formula  symmetry  functional  remark  highest Γ-point phonon frequency [cm^-1]  experiment
sulvanite Cu$_3$VS$_4$  -  revPBE+D3  without LO-TO splitting  439  -
Cs$_2$SO$_4$  Pnma, #62  AM05  without LO-TO splitting  1116  -
delafossite LaCuO2  R-3m  PET-MAD, harmonic, on a structure that the potential relaxed and DFT didn't  without LO-TO splitting  651  highest zone-centre phonon 652 cm⁻¹ (3-layer polytype, powder, Raman)
rock salt KCl  -  PBE+D3  without LO-TO splitting  144  highest zone-centre phonon 145.4 cm⁻¹
inverse spinel NiFe$_2$O$_4$  Imma, #74  DFT (PBE)  without LO-TO splitting  597  NiFe2O4 (alloy, Fd-3m): highest zone-centre phonon 705 cm⁻¹ (295 K, polarized Raman)
rock-salt TiN  Fm-3m  vdW-DF2  without LO-TO splitting  459  -
CoSb3  Im-3  AM05  without LO-TO splitting  277  highest zone-centre phonon 275 cm⁻¹ (skutterudite, highest infrared-active F_u mode, far-infrared spectroscopy)
scheelite-type BaMoO$_4$  -  r2SCAN+rVV10  without LO-TO splitting  910  highest zone-centre phonon 892 cm⁻¹ (spontaneous Raman)
monoclinic Ba2CuO6Te  C2/m  DFT (PBE)  it relaxed far from the starting structure; without LO-TO splitting  630  -
CdI2-type ZrSe$_2$  -  PBE0  without LO-TO splitting  260  -
delafossite CuGaO$_2$  R$\bar{3}$m, #166  optB88-vdW  without LO-TO splitting  686  highest zone-centre phonon 729 cm⁻¹ (rhombohedral delafossite, Raman spectroscopy)
olivine-type LiNiPO$_4$  -  revPBE+D3  D3 may have made this false; without LO-TO splitting  1084  -